Simulation summary

MoHfN2 in P4/nmm by MACE-MPA-0 (machine-learned potential) → average volume per atom 11.2 Å³/atom
Sc2AlN3 in C2/m, ordered C2/m structure with 50% unlike-atom pairs by GGA-PBE → average volume per atom 10.6 Å³/atom
cubic perovskite PbCsBr3 by GGA-PBEsol → average volume per atom 40.3 Å³/atom; vs experiment: volume 40.45 Å³/atom (diffraction)
Ti2PbSrO6 in P4/mmm, biaxially strained by +2.4% in the (001) plane by GGA-PBE → average volume per atom 12.7 Å³/atom
andalusite (Al2SiO5), +4.5% axial strain in the [001] direction by rigid-ion Morse (force field) → average volume per atom 10.6 Å³/atom; vs experiment: unstrained Al2SiO5 (Pnnm): volume 10.69 Å³/atom (diffraction)
MgCdCo4O8 in F-43m, -1.5% biaxial strain in the (110) plane by CHGNet 0.3.0 (machine-learned potential) → average volume per atom 10.3 Å³/atom
hcp Mg by GGA-PBE → average volume per atom 22.9 Å³/atom; vs experiment: volume 23.79 Å³/atom (diffraction)
GaBPSb in P3m1, biaxially strained by +1.6% in the (10-10) plane by PBEsol+D3(BJ) → average volume per atom 19.1 Å³/atom
ordered Sn0.25Si0.25Ge0.5 in P-4m2, biaxially strained by -1% in the (001) plane by GFN1-xTB (tight binding) → average volume per atom 25.0 Å³/atom
hexagonal Na3Sb in P63/mmc by MACE-MPA-0 (machine-learned potential) → average volume per atom 29.3 Å³/atom; vs experiment: volume 29.48 Å³/atom (diffraction)
InAu in Fm-3m by PBE+D3 → average volume per atom 22.5 Å³/atom
Al4PSbAs2 in I-4 by GFN1-xTB (tight binding) → average volume per atom 22.3 Å³/atom
Sn7C in P-43m, -3% biaxial strain in the (001) plane by r²SCAN → average volume per atom 29.0 Å³/atom
NbTaK2O6 in R3m by GGA-PBEsol → average volume per atom 12.7 Å³/atom
ZrSnGe4Si2O16 in Cm, -1.6% uniaxial strain along [001] by rigid-ion Morse (force field) → average volume per atom 9.8 Å³/atom
Na2SO in P31m, biaxially strained by -1% in the (0001) plane by GGA-PBE → average volume per atom 17.7 Å³/atom
InCuGeSe4 in I-4, biaxially strained by +1% in the (001) plane by GGA-PBEsol → average volume per atom 25.0 Å³/atom
ZrO2 in P42/nmc, biaxially strained by -3.6% in the (001) plane by rigid-ion Morse (force field) (remark: doubtful) → average volume per atom 10.4 Å³/atom; vs experiment: unstrained ZrO2 (P42/nmc): volume 11.13 Å³/atom (diffraction)
BiLa2MgO6 in R-3 by GGA-PBEsol → average volume per atom 14.0 Å³/atom
Nb2WVO8 in Pmmm by GGA-PBEsol → average volume per atom 11.1 Å³/atom
CuGe4Se3Te2 in R3m by GGA-PBEsol → average volume per atom 21.7 Å³/atom
moschelite (HgI) in I4/mmm, +1.5% axial strain in the [100] direction by r²SCAN+D3(BJ) → average volume per atom 35.9 Å³/atom; vs experiment: unstrained HgI (I4/mmm): volume 35.39 Å³/atom (diffraction)
Pt2Si in P63/mmc, at 20 GPa by PET-OMAD-S (machine-learned potential) → average volume per atom 13.3 Å³/atom; vs experiment: Pt2Si (I4/mmm) at ambient pressure: volume 15.49 Å³/atom (diffraction)
RuNi2Si6 in I4/mmm, at 4.5 GPa by GGA-PBEsol → average volume per atom 13.2 Å³/atom